Formula	Symmetry	Case	Method	Result	lab value
CaH₂O₂	P-3m1	(0001) plane strained biaxially by +4.5%, remaining dimensions unchanged	LDA	mean clamped-ion dielectric constant 2.728; long-wavelength index of refraction (isotropic average) 1.652; optical anisotropy Δn (ne − no) -0.095	unstrained CaH2O2 (P-3m1): refractive index 1.574 (at 589 nm); unstrained CaH2O2 (portlandite, P-3m1): size of the birefringence 0.029 (optically negative)
TiCrO3	R-3	-	GGA-PBEsol	V/N 10 Å³ per atom	-
zinc-blende FeN	-	+1.5% (001) biaxial strain	PET-OMat-S (machine-learned potential)	V/N 9 Å³ per atom	unstrained FeN (F-43m): volume 9.99 Å³/atom (diffraction)
Cd₃Mg₃SeTe₅	P3m1	+1.2% (10-10) biaxial strain	r²SCAN	conduction-band effective mass 0.17 m₀	-